Simulation summary

orthorhombic intermetallic AuNi<sub>9</sub>In<sub>2</sub> (space group Cmmm), under 6 GPa pressure by optB88-vdW -> total magnetic moment per atom 0.21 Bohr magnetons per atom
orthorhombic strontium calcium zirconium oxide SrCaZr<sub>2</sub>O<sub>6</sub> (space group Imm2) by r2SCAN -> heat of formation -3.62 eV atom⁻¹
rhombohedral cadmium mercury zinc sulfide CdHgZn<sub>3</sub>S<sub>5</sub> (space group R3m), under biaxial strain of -0.8% in the (0001) plane by PBEsol -> directional harmonic mean hole mass ⟨1/m<sub>h</sub>*⟩⁻¹ 0.336 m0, E(ε) − E(0) 1.188 meV/atom, average in-plane stress (tensile positive) -0.958 GPa
monoclinic intermetallic Au<sub>3</sub>CuSn<sub>4</sub> (space group P2/m), under uniaxial strain of -3% in the [001] direction by PBEsol -> density of electronic states g(E) within roughly 0.2 eV on either side of the Fermi level 0.327 states/eV per atom, E(ε) − E(0) 3.027 meV/atom, applied uniaxial stress (σ > 0 for tension) -1.650 GPa
YAlO3 (space group R-3c), -2.4% uniaxial strain along [0001] by PBE -> mean atomic volume 10.2 A^3/atom; vs observed: unstrained YAlO3 (P63/mmc): volume 12.34 Å³/atom (diffraction)
monoclinic PbCd<sub>5</sub>S<sub>3</sub>Se<sub>3</sub> (space group Cm) by optB88-vdW (remark: doubtful) -> directional harmonic mean hole mass ⟨1/m<sub>h</sub>*⟩⁻¹ 0.826 m0
fluorite-type SiO<sub>2</sub> (space group Fm-3m) by MACE-MPA-0+D3(BJ) (machine-learned potential) -> heat of formation -1.95 eV atom⁻¹; vs observed: SiO2 (alpha, P3121): formation enthalpy -910.94 kJ/mol, or -3.1471 eV/atom (298 K)
rhombohedral In<sub>4</sub>GaN<sub>2</sub>As<sub>3</sub> (space group R3m) by PBEsol -> density of electronic states g(E) within roughly 0.2 eV on either side of the Fermi level 0.123 states/eV per atom
monoclinic intermetallic Au<sub>2</sub>CuSn<sub>3</sub> (space group Cm) by PBEsol+D3(BJ) (remark: doubtful) -> density of electronic states g(E) within roughly 0.4 eV on either side of the Fermi level 0.382 states/eV per atom
trigonal magnesium zinc sulfide MgZn<sub>2</sub>S<sub>3</sub> (space group P3m1) by HSE06@PBE -> calculated E<sub>gap</sub> 3.53 eV
TiVN2 (space group R-3m) by WC -> density of electronic states g(E) within roughly 0.2 eV on either side of the Fermi level 0.556 states/eV per atom, ⟨v<sub>F</sub>⟩ 4.628 10⁵ m/s
trigonal intermetallic Co<sub>2</sub>Pd (space group P-3m1), under uniaxial strain of -0.75% in the [0001] direction by MEAM (force field) -> mean atomic volume 12.4 A^3/atom
orthorhombic hafnium titanium molybdenum silicide HfTiMo<sub>2</sub>Si<sub>4</sub> (space group Pmm2) by r2SCAN+rVV10 (remark: doubtful: it includes the strain energy of another functional's geometry) -> heat of formation -0.32 eV atom⁻¹
BaSr2TiCrO8 (space group R3m) by PET-OMAD-S (machine-learned potential) -> softest optical mode frequency at q = 0 (negative if unstable) -106.8 cm-1
B1 SrS, under 6 GPa pressure by PET-OMat-S (machine-learned potential) -> mean atomic volume 25.2 A^3/atom; vs observed: SrS (Fm-3m) at ambient pressure: volume 27.14 Å³/atom (diffraction)
trigonal intermetallic Zr<sub>3</sub>Ta<sub>2</sub> (space group P3m1) by PBEsol -> density of electronic states g(E) within roughly 0.2 eV on either side of the Fermi level 1.433 states/eV per atom